Simulation summary

When the (11-20) face of pilsenite (Bi4Te3) (4.4 Å film) is calculated with DFT-PBEsol, the E_vac − E_F is 3.90 eV. We ran DFT-PBEsol on the ThCr2Si2-type BaRh2As2 (101) surface (I4/mmm, tetragonal) (3.8 Å film) and found that its E_vac − E_F is 4.37 eV. When a sheet of TaMoSe4 is calculated with DFT-PBE, the E_vac − E_F is 5.41 eV. We ran DFT-PBE on the WGeSi (100) surface (I4mm, tetragonal) (6.6 Å film) and found that its E_vac − E_F is 4.85 eV. When the CaBi2 (001) surface (Cmcm, orthorhombic) (9.1 Å film) is calculated with DFT (r2SCAN), the E_vac − E_F is 3.69 eV. When InSb (F-43m) is measured, the work function is 4.62 eV. When the β-tin-type InSb (100) surface (11.6 Å film) is calculated with DFT-PBEsol, the E_vac − E_F is 4.42 eV. As measured, the (001) surface of TaC (Fm-3m) has a work function of 4.3 eV ((001) face, experiment quoted from Aizawa). We ran RPBE on the rocksalt TaC (001) surface (9.0 Å film) and found that its E_vac − E_F is 3.37 eV. We ran DFT-PBE on P_{Te} (next to 3 Ge and 3 Sb) in a sheet of GeYSbTe4 (1 in 16) (remark: doubtful) and found that its E_vac − E_F is 5.95 eV. In experiments on NbSe2 (P63/mmc), the work function is 5.9 eV. When a nanosheet of NbSe2 (P63/mmc, hexagonal) (1 layer) is calculated with DFT (LDA), the E_vac − E_F is 5.77 eV. When the (111) face of awaruite (Ni3Fe) (10.2 Å film) is calculated with DFT-PBE, the E_vac − E_F is 5.02 eV. We ran DFT (r2SCAN) on the Cu3Sn (0001) surface (P63/mmc, hexagonal) (8.5 Å film) (remark: doubtful) and found that its E_vac − E_F is 4.57 eV. Measurements on MoTe2 (1T' (monoclinic), P21/m) find a work function of 4.5 eV (film, UPS). When a sheet of MoTe2 (P21/m) (2 layers) is calculated with rev-vdW-DF2, the E_vac − E_F is 4.48 eV. We ran AM05 on the MgIn5 (10-10) surface (P-62m, hexagonal) (10.1 Å film) and found that its E_vac − E_F is 3.76 eV. When the FeNiZnSn (110) surface (P4mm, tetragonal) (6.4 Å film) is calculated with WC, the E_vac − E_F is 4.30 eV. We ran rev-vdW-DF2 on the PdTeSe (11-20) surface (P3m1, trigonal) (7.8 Å film) and found that its E_vac − E_F is 4.91 eV. When the Pt2Mo-type MoNi2 (001) surface (7.6 Å film) is calculated with DFT-PBE, the E_vac − E_F is 5.15 eV. We ran DFT-PBEsol on the PdAuSn8 (010) surface (C222, orthorhombic) (17.4 Å film) and found that its E_vac − E_F is 4.06 eV. When the TaNbC2 (11-20) surface (P-6m2, hexagonal) (5.5 Å film) is calculated with DFT-PBEsol (remark: doubtful: the k-mesh, or the interpolation on it, may be too coarse), the E_vac − E_F is 4.12 eV. Experiment gives Pb (Fm-3m) a work function of 4 eV (approximate value). We ran DFT-PBEsol on the hexagonal close-packed Pb (0001) surface (14.6 Å film) and found that its E_vac − E_F is 3.87 eV. We ran DFT-PBE on the (100) surface of Ru2GaP (P21) (14.3 Å film) and found that its E_vac − E_F is 4.53 eV. When a slab model of the (100) surface of AlCu (about 11 Å thick, with Sn for the outermost Al) is calculated with DFT (r2SCAN), the E_vac − E_F is 4.19 eV. When the (001) surface of Ti2Pd3 (Cmcm) (4.6 Å film) is calculated with DFT-PBEsol, the E_vac − E_F is 4.42 eV. When the CoCuGe2 (100) surface (Pmn21, orthorhombic) (3.5 Å film) is calculated with DFT (r2SCAN), the E_vac − E_F is 4.78 eV. When the TaNbRu2 (110) surface (P4/mmm, tetragonal) (6.5 Å film) is calculated with DFT-PBE, the E_vac − E_F is 4.53 eV.